## intermetallic V6Cu3Ag (space group #38), (100)-plane biaxial strain: +2%, cell clamped out of plane
vdW-DF2 results
theoretical E_gap: 0.00 eV

## NbPtS2Se2 (space group #8)
r²SCAN+D3(BJ) results
average DOS within approximately ±0.2 eV of the Fermi level: 0.553 states/eV per atom

## bismuth oxyfluoride (space group #166)
DFT (PBEsol) results
V/N: 15.3 Å^3/atom
measured: BiOF (P4/nmm): volume 14.66 Å³/atom (diffraction)

## NiWSe4 (space group P2/c), +1.5% uniaxial strain along [100], other dimensions held
HSE06 hybrid DFT results
average DOS within approximately ±0.4 eV of the Fermi level: 0.459 states/eV per atom

## lithium disulfide (space group #139)
GW (G0W0 from r²SCAN) results
theoretical E_gap: 3.48 eV

## LiLuNiGe (lithium lutetium nickel germanide) (space group #216)
DFT-LDA results
V/N: 13.9 Å^3/atom

## Mg2Ga2S5 (magnesium gallium sulfide) (space group #164), biaxial ε_∥ = -2%, (0001) plane
sX-LDA results
theoretical E_gap: 2.28 eV

## BaRu2Sb2 (barium ruthenium antimonide) (space group #139)
r2SCAN meta-GGA results
ΔH_f: -0.54 eV per atom